Calculated properties

GGA-PBEsol run on Ta₅WRu₄ (No. 123) (remark: without LO-TO splitting) finished: highest Γ-point phonon frequency = 200 cm-1
LDA run on AuAsTe (No. 8), (010) face, slab thickness = 6.0 Å finished: WF = 5.1 eV
PBEsol+D3 run on RbCaCl3 (R3c), neutral Rb vacancy, 30-atom cell finished: computed widest band gap in the vicinity of the Fermi level = 5.330 eV, computed HOMO-LUMO energy gap ΔEHL = 0.000 eV
HSE run on Mo₂CSi (No. 187), (11-20) face, slab thickness = 7.4 Å finished: WF = 4.2 eV
RPA@PBEsol run on HfV₃N₄ (No. 221) (remark: doubtful: it includes the strain energy of another functional's geometry) finished: ΔH_mix relative to HfN (Fm-3m) and VN (Fm-3m) = 42.71 meV atom⁻¹
MACE-MPA-0 (machine-learned potential) run on Sr₂Pd₆Cu₃Ag (No. 187) finished: bulk modulus = 87 GPa
r²SCAN run on NaNbO₃ (No. 161) finished: largest normal-mode wavenumber at the simulation cell's Brillouin-zone center = 916.2 cm-1
PBEsol+D3(BJ) run on BeCdGe₂As₄ (No. 82), Sb_Ge (site 1 of 2), 1 of 10 replaced (remark: doubtful: the moment doesn't fit the electron count, so bands are partly filled on this k-mesh) finished: net μ_spin per cell = 0.557 μ_B, maximum spin magnetic moment on a single atom = 0.038 μ_B
r²SCAN-L run on tetragonal Pt₂Si finished: density of states within about 0.4 eV of the Fermi energy = 0.284 states/eV per atom
HSE run on MgZn3Se2Te2 (P3m1), Sb substituting for Zn (next to 1 Se and 3 Te), 1 in 12 finished: computed HOMO-LUMO energy gap ΔEHL = 0.000 eV
r²SCAN run on FrY₂F₇ (No. 65), Yᵢ⁰, 30-atom simulation cell finished: net μ_spin per cell = 1 μ_B, maximum spin magnetic moment on a single atom = 0.232 μ_B
r²SCAN run on PtPdAgB (R3m), (11-20) surface, 6.1 Å film finished: WF = 4.8 eV
r²SCAN+D4 run on Sr2ZnO2I2, Cl substituting for O in a sheet, 1 in 8 (remark: doubtful) finished: WF = 3.0 eV
HSE run on In₅Al₂SiSb₆ (No. 1), middle impurity pair finished: computed widest band gap in the vicinity of the Fermi level = 0.833 eV, computed HOMO-LUMO energy gap ΔEHL = 0.000 eV
HSE run on ilmenite CdSnO₃, Cu_Cd, 1 of 8 replaced (remark: doubtful) finished: computed widest band gap in the vicinity of the Fermi level = 2.559 eV; vs observed: undoped CdSnO3 (ilmenite, R-3): band gap = 3.07 eV
HSE run on FrPbBi (Imm2), (010) surface, 10.8 Å film finished: computed minimum direct energy gap = 0.931 eV
r²SCAN run on Mg₂LaSi₂ (No. 123) finished: lattice parameter a = 4.317 angstrom, cell parameter along the c axis = 5.826 angstrom
HSE run on InGaAl₄As₆ (No. 156), As_Ga⁰, 48-atom simulation cell finished: computed widest band gap in the vicinity of the Fermi level = 0.425 eV, computed HOMO-LUMO energy gap ΔEHL = 0.425 eV, net μ_spin per cell = 0.000 μ_B, maximum spin magnetic moment on a single atom = 0.000 μ_B
MACE-MPA-0 (machine-learned potential) run on Ba₂Zn₄Ga₃Si (No. 115), V_Ga⁰ (5-fold site), 30-atom simulation cell, with respect to the elemental phases finished: E_form = 1.2 eV
SG4 run on PtAu (No. 59) finished: average volume per atom = 16 Å³ per atom
LDA+SOC run on CsRbMgCrH6 (P3m1) finished: net magnetic moment μ = 0.2 μB/atom
GGA-PBEsol run on LuHOSe (No. 11), (100) face, slab thickness = 15.2 Å finished: ionization energy = 5.1 eV
HSE run on Ba4P2S (I41/amd), Sb substituting for P, 1 in 8 (remark: doubtful: it includes the strain energy of another functional's geometry) finished: energy of substitution = 0.2 eV
r²SCAN run on Bi₂Se₂Te (No. 71), (100) face, slab thickness = 6.4 Å (remark: doubtful) finished: WF = 5.3 eV
HSE run on Y₆AlSb₂ (No. 189), (10-10) face, slab thickness = 21.2 Å finished: WF = 3.1 eV
mBEEF run on PbTe₃ (No. 129), Se_Te (next to 6 Te), 1 of 24 replaced (remark: doubtful: it includes the strain energy of another functional's geometry) finished: energy of substitution = 0.3 eV
rVV10 run on InTe (No. 166), two-dimensional structure, thickness 1 layer finished: computed minimum direct energy gap = 1.271 eV; vs observed: InTe (P63/mmc): band gap = 2.1 eV (film, 1 layer, scanning tunnelling spectroscopy)
r²SCAN+rVV10 run on AlTiNbO₆ (No. 9), Cd_Al, 1 of 4 replaced finished: energy of substitution = 6.0 eV
r²SCAN run on LiSnS₂ (No. 166), (10-10) face, slab thickness = 5.4 Å finished: computed electronic band gap = 0.0 eV
r²SCAN+SOC run on ScAgZn₂ (No. 225), (110) face, slab thickness = 4.5 Å finished: density of states within about 0.2 eV of the Fermi energy = 0.573 states/eV per atom
SevenNet-l3i5 (machine-learned potential) run on Rh2Co5 (R-3m) finished: average volume per atom = 12 Å³ per atom
r²SCAN run on La2FeCoO6 (R-3) finished: net magnetic moment μ = 0.5 μB/atom